First-principles data

crystal & space group & case & method & remark & result & experimental value \\
\hline
monoclinic Sn6SSe2Te3 & C2/m & +2% (001) biaxial strain, out-of-plane dimension fixed & PBEsol & - & mean distance to the nearest neighbour 3.015 Å; shortest distance from Se to its first shell of neighbours 3.019 Å; longest distance from Se to its first shell of neighbours 3.025 Å & - \\
monoclinic Pt5Si6 & C2/c & 6 GPa & RPBE & - & density of states within about 0.4 eV of the Fermi level 0.314 states/eV per atom & - \\
FeSi-type RuSi & P213 & - & PBEsol & - & bulk modulus 231 GPa & - \\
2H-AgGaO2 & - & biaxially strained by -3.6% in the (0001) plane & GW (G0W0@PBE) & - & theoretical smallest direct gap 2.700 eV & unstrained AgGaO2 (β, Pna21): band gap = 2.1 eV \\
monoclinic HfMo2TiO8 & P2/m & uniaxially strained by +1.5% along [001], zero transverse strain & HSE06 & - & theoretical band gap 0.0 eV & - \\
orthorhombic TaSb2PO10 & Amm2 & - & PET-OMat-S (machine-learned potential) & without LO-TO splitting & top optical phonon 1002 cm⁻¹ & - \\
ZnN2H4Se & P21 & on the lattice of ZnN2H4Te & PET-OMAD-S (machine-learned potential) & - & lowest optical phonon at the zone centre (negative if imaginary) 53.82 cm⁻¹ & - \\
monoclinic Ag2CuIn3Sn2 & Pm & - & TPSS & doubtful: it includes the strain energy of another functional's geometry & energy of formation 0.1 eV per atom & - \\
CuPt-ordered Ga2PAs & R3m & +0.5% uniaxial strain along [11-20] & PBE & without LO-TO splitting & top optical phonon 338 cm⁻¹ & - \\
beta-Si3N4 & - & biaxially strained by -2.4% in the (0001) plane & PBEsol & - & strain normal to the (0001) plane 1.172 % & - \\
tetragonal MnFe2Ni & P4mm & - & PBE & - & energy of formation 0.1 eV per atom & - \\
trigonal BeCd3S2Se2 & P3m1 & biaxially strained by -0.5% in the (11-20) plane & PBE & - & mean electron mass 0.14 electron masses & - \\
MgZnO2 & Pmn21 & -3% uniaxial strain along [010] & HSE06@PBE & - & theoretical band gap 3.6 eV & MgZnO2 (alloy, P63mc): band gap = 4.5 eV (film) \\
cotunnite-type BaCl2 & - & +1.5% (100) biaxial strain, out-of-plane dimension fixed & PBEsol & - & mean distance to the nearest neighbour 3.117 Å; shortest distance from Ba to its first shell of neighbours 3.086 Å; longest distance from Ba to its first shell of neighbours 3.628 Å & - \\
Ti3Mo3Al4 & Amm2 & - & PET-MAD-S 1.6 (machine-learned potential) & - & lowest optical phonon at the zone centre (negative if imaginary) 116.3 cm⁻¹ & - \\
trigonal PbCd2SSe2 & P-3m1 & - & WC & - & energy of formation -0.6 eV per atom & - \\
tetragonal SrBaZr2O6 & P4/mmm & - & r2SCAN & - & volume 15 Å³ per atom & - \\
glaserite-type K3NaCr2O8 & - & - & PBE & - & theoretical band gap 2.9 eV & - \\
Ba2PCl & R-3m & +3% uniaxial strain along [1-100] & LDA & - & volume 33 Å³ per atom & unstrained Ba2PCl (R-3m): volume = 35.15 Å³/atom (diffraction) \\
trigonal Sn2PbSeTe2 & P3m1 & - & r2SCAN & doubtful & mean distance to the nearest neighbour 3.103 Å; lattice constant c 10.94 Å & - \\
orthorhombic Ti2NbN3 & Immm & biaxially strained by +0.75% in the (001) plane & r2SCAN & - & density of states within about 0.2 eV of the Fermi level 0.411 states/eV per atom; energy relative to the unstrained cell 1.815 meV/atom; mean in-plane stress, positive in tension 4.189 GPa & - \\
orthorhombic W2In2BC & Amm2 & - & PBE & - & density of states within about 0.2 eV of the Fermi level 0.466 states/eV per atom & - \\
rhombohedral NiPSe3 & R3 & biaxially strained by +0.75% in the (0001) plane & r2SCAN+rVV10 & - & net moment 0.0 μB per atom & - \\
ScCoO3 & P4mm & at 3 GPa & PBE & - & density of states within about 0.2 eV of the Fermi level 0.430 states/eV per atom; spin polarisation near the Fermi level -54.42 %; largest spin moment on one atom 1.427 μB & - \\
bcc W & - & - & r2SCAN+rVV10 & - & bulk modulus 327 GPa & bulk modulus = 310 GPa (bcc, 298 K) \\
hexagonal Ni3Au3Sn2 & P-6m2 & - & PBE & - & density of states within about 0.2 eV of the Fermi level 0.581 states/eV per atom & - \\
NaCl & P63/mmc & - & LDA & - & energy relative to the rocksalt structure 61.83 meV/atom & - \\
tetragonal CsLaO2 & P4mm & - & LDA & - & mean electron mass 0.69 electron masses & - \\
KMgScN2 & P-4m2 & +0.8% uniaxial strain along [001] & PBE+rVV10L & - & energy relative to the unstrained cell 0.200 meV/atom; uniaxial stress, positive in tension 0.524 GPa & - \\
Co2Si & P63/mmc & at 4 GPa & PBEsol & - & volume 10 Å³ per atom & Co2Si (Pnma) at ambient pressure: volume = 10.89 Å³/atom (diffraction) \\
hexagonal SnZnSe2 & P-6m2 & - & rev-vdW-DF2 & - & energy of formation -0.4 eV per atom & - \\
monoclinic YSc3In2N6 & Cm & ε_[100] = -0.75%, uniaxial & WC & doubtful & mean electron mass 0.35 electron masses & - \\